Computed values

crystal & space group & system & expt. & theory & remark & highest Γ-point phonon frequency [cm-1] \\
\hline
orthorhombic Hf$_{4}$N & Cmmm, no. 65 & - & - & r²SCAN & without LO-TO splitting & 529 \\
D019 WCo$_{3}$ & - & biaxially strained by -1.5% in the (10$\bar{1}$0) plane & - & PBEsol & without LO-TO splitting & 332 \\
A15 Mo$_{3}$Sn & Pm$\bar{3}$n, no. 223 & - & - & PET-OMAD-S (machine-learned potential) & without LO-TO splitting & 250 \\
Ba4SeS2Te & Pmmm & +1% uniaxial strain along [001] & - & r²SCAN & without LO-TO splitting & 194 \\
monoclinic K$_{2}$ScSbTe$_{3}$S & Pm, no. 6 & +1.2% [001] uniaxial strain & - & PBEsol & without LO-TO splitting & 243 \\
LiCu6In & P-6m2 & - & - & PBEsol & without LO-TO splitting & 380 \\
monoclinic Sr$_{5}$MgO$_{6}$ & C2/m, no. 12 & biaxially strained by +1% in the (100) plane & - & r²SCAN & without LO-TO splitting & 458 \\
Li2CdI4 & C2/m & - & - & HSE06 & without LO-TO splitting & 302 \\
η-Ti$_{3}$N$_{2}$ & R$\bar{3}$m, no. 166 & at p = 5 GPa & - & HSE12 & without LO-TO splitting & 598 \\
tetragonal Lu$_{3}$Ni$_{2}$O$_{6}$ & I4/mmm, no. 139 & - & - & PET-OMat-S (machine-learned potential) & without LO-TO splitting & 661 \\
monoclinic Ti$_{5}$Al$_{2}$ & C2/m, no. 12 & - & - & EAM (force field) & doubtful: it relaxed to a cell whose proportions differ from the given one's by over 8%; without LO-TO splitting & 359 \\
TiCo5 & Cmmm & - & - & r²SCAN & doubtful; without LO-TO splitting & 293 \\
tetragonal Ga$_{2}$AlPAs$_{2}$ & I$\bar{4}$m2, no. 119 & - & - & PET-OMAD-S (machine-learned potential) & without LO-TO splitting & 377 \\
SrBi2ZrO6 & R3 & at 8 GPa & - & PBEsol & without LO-TO splitting & 640 \\
ZnSnO3 & C2/m & - & - & rigid-ion Morse (force field) & without LO-TO splitting & 786 \\
ZnSbAs & P3m1 & on the lattice of HgSbAs & - & r²SCAN & without LO-TO splitting & 167 \\
orthorhombic ordered GaP$_{0.75}$Sb$_{0.25}$ & Amm2, no. 38 & - & - & r²SCAN & without LO-TO splitting & 360 \\
rhombohedral In$_{5}$N$_{2}$P$_{2}$As & R3m, no. 160 & biaxially strained by +2.4% in the (0001) plane & - & PBEsol & without LO-TO splitting & 504 \\
ScAlO3 & P21/m & -1.5% biaxial strain in the (100) plane & - & r²SCAN & without LO-TO splitting & 823 \\
tetragonal NiBiIn$_{4}$ & P4/mmm, no. 123 & - & - & PBEsol & without LO-TO splitting & 180 \\
As1 Na2 Se4 Tl1 & I$\bar{4}$2m & - & - & PBEsol & without LO-TO splitting & 280 \\
trigonal MgPb$_{3}$Sn$_{2}$Se$_{6}$ & P3m1, no. 156 & +5.4% shear deformation between [11$\bar{2}$0] and [1$\bar{1}$00] & - & PET-OMAD-S (machine-learned potential) & without LO-TO splitting & 247 \\
alpha-Sb$_{2}$Te$_{3}$ & - & +0.8% [1$\bar{1}$00] uniaxial strain & unstrained Sb2Te3 (rhombohedral, R-3m): highest zone-centre phonon 165 cm⁻¹ (Raman spectroscopy) & LDA & without LO-TO splitting & 166 \\
triclinic ScO$_{2}$ & P$\bar{1}$, no. 2 & +1% [001] uniaxial strain & - & r²SCAN & without LO-TO splitting & 1067 \\